When SnGe2SiO8 [C2/m] (-1% biaxial strain in the (001) plane) is calculated with MACE-MPA-0 (machine-learned potential), the volume is 9.8 Å³/atom.

We ran rigid-ion Morse (force field) on Sr2ZrSnO6 [I4/m] and found that its volume is 13.7 Å³/atom.

When α-Ta is calculated with LAK, the volume is 19.0 Å³/atom. Experimentally, it has a volume of 18.06 Å³/atom (diffraction).

We ran PET-MAD-S 1.6 (machine-learned potential) on KTlAl2Cl8 [Cmmm] and found that its volume is 26.0 Å³/atom.

When Nb3Zr2N5 [R-3m] is calculated with DFT (LDA), the volume is 10.8 Å³/atom.

When Zr3Si5C8 [P-4] (+0.5% biaxial strain in the (100) plane) is calculated with DFT (LDA), the volume is 12.1 Å³/atom.

When Ta4CN [P-3] is calculated with DFT-PBEsol, the volume is 13.3 Å³/atom.

We ran DFT-PBEsol on ZrVC2 [P4/mmm] (-1.5% biaxial strain in the (001) plane) and found that its volume is 10.6 Å³/atom.

When Mg2Zn3O5 [Imm2] (-2.25% biaxial strain in the (001) plane) is calculated with DFT (LDA), the volume is 11.4 Å³/atom.

When CoPd [P4/mmm] (-1% biaxial strain in the (001) plane) is calculated with MEAM (force field), the volume is 12.7 Å³/atom.

When Ga2Al2N3Sb [Pm] (-0.75% biaxial strain in the (001) plane) is calculated with DFT (LDA), the volume is 14.2 Å³/atom.

When Ni2GeSi [Pmm2] is calculated with DFT-PBE, the volume is 13.8 Å³/atom.

When Y2RuAlO6 [Fm-3m] (at 20 GPa) is calculated with MACE-MPA-0 (machine-learned potential), the volume is 10.3 Å³/atom.

We ran DFT-PBEsol on anatase-type ZrO2 [I41/amd] and found that its volume is 14.2 Å³/atom. Experimentally, ZrO2 (P21/c) has a volume of 11.74 Å³/atom (diffraction).

When In5GaNAs5 [Cm] (+1.5% uniaxial strain along [001]) is calculated with DFT-PBEsol, the volume is 24.8 Å³/atom.

When Ga8P3As2Sb3 [P3m1] is calculated with DFT-PBE, the volume is 24.9 Å³/atom.

When Pb3Sn5 [C222] is calculated with DFT (LDA), the volume is 27.2 Å³/atom.

We ran DFT-PBEsol on Sr2TiNbO6 [P4/mmm] (+0.5% biaxial strain in the (001) plane) and found that its volume is 12.5 Å³/atom.

When IrCu [Pm-3m] is calculated with RPBE, the volume is 13.5 Å³/atom.

When RuPdSi4 [R-3m] (-0.5% biaxial strain in the (0001) plane) is calculated with MACE-MPA-0 (machine-learned potential) (remark: doubtful: it relaxed to a cell whose proportions differ from the given one's by over 8%), the volume is 15.8 Å³/atom.

When InGaAsSb [Pmm2] (+0.75% biaxial strain in the (010) plane) is calculated with PBEsol+D3(BJ), the volume is 27.7 Å³/atom.

We ran DFT-PBE on Ge7Si5 [P3m1] and found that its volume is 22.2 Å³/atom.

When TiNb2N3 [Immm] (+2% uniaxial strain along [001]) is calculated with DFT-r2SCAN, the volume is 10.4 Å³/atom.

We ran SevenNet-l3i5 (machine-learned potential) on LaB6 [Pm-3m] and found that its volume is 10.3 Å³/atom. Experiment gives LaB6 (Pm-3m) a volume of 10.26 Å³/atom (diffraction).

When Sc2InAlO6 [R3] is calculated with DFT-r2SCAN, the volume is 11.1 Å³/atom.

We ran DFT-PBEsol on InAlN2 [R-3m] (+1% biaxial strain in the (0001) plane) and found that its volume is 10.6 Å³/atom.

We ran DFT (LDA) on CuAu-ordered Ga2AsSb (+1.5% uniaxial strain along [001]) and found that its volume is 25.1 Å³/atom.

We ran DFT-PBE on CoPtAl2 [P4/mmm] (-1% biaxial strain in the (001) plane) and found that its volume is 13.2 Å³/atom.

When RbKAl2H8 [Cmmm] is calculated with r2SCAN+rVV10, the volume is 11.8 Å³/atom.

When HgZnS2 [Cm] (+1.5% uniaxial strain along [010]) is calculated with MACE-MPA-0+D3(BJ) (machine-learned potential), the volume is 22.6 Å³/atom.

When CuFeHf2O6 [R3] is calculated with PET-OMat-S (machine-learned potential), the volume is 11.9 Å³/atom.

We ran DFT-PBE on HfZrMo4N6 [P3m1] (+1.6% biaxial strain in the (0001) plane) and found that its volume is 11.0 Å³/atom.